ordered CdS₀.₅Se₀.₅ (P3m1) / PET-OMAD-S+D3(BJ) (machine-learned potential) / E_form: -0.6 eV/atom
rock-salt LaAs (Fm-3m) / MACE-MPA-0 (machine-learned potential) / E_form: -1.6 eV/atom; vs observed: formation enthalpy = -73 kcal/mol (NaCl structure)
Sc4InN5 (Immm) / SevenNet-l3i5 (machine-learned potential) / E_form: -1.5 eV/atom
M'-yttrium tantalate / PBEsol / E_form: -3.4 eV/atom; vs observed: formation enthalpy = -2067 kJ/mol (M' monoclinic, powder, 298 K, oxide melt solution calorimetry with literature oxide enthalpies)
SrAu₂O₄ (I4₁/a) / PBE+D3 / E_form: -1.2 eV/atom
ScInGa₂O₆ (R3) / r2SCAN / E_form: -2.4 eV/atom
WMoTe₃S, nanosheet / optB88-vdW (remark: doubtful: it includes the strain energy of another functional's geometry) / E_form: -0.3 eV/atom
Sn₂GeSi₂₁ (Cm) / PET-OMat-S (machine-learned potential) / E_form: 0.1 eV/atom
Cd₅HgSe₃Te₃ (Cm) / PBE (remark: doubtful: it includes the strain energy of another functional's geometry) / E_form: -0.5 eV/atom
Na₂CoGaO₄ (C2/m) / PBEsol / E_form: -1.6 eV/atom
ordered Si₀.₅Ge₀.₅ (R-3m) / PBE (remark: doubtful: it includes the strain energy of another functional's geometry) / E_form: 0.0 eV/atom
CdZnMo2O8 (P2) / PBEsol / E_form: -1.8 eV/atom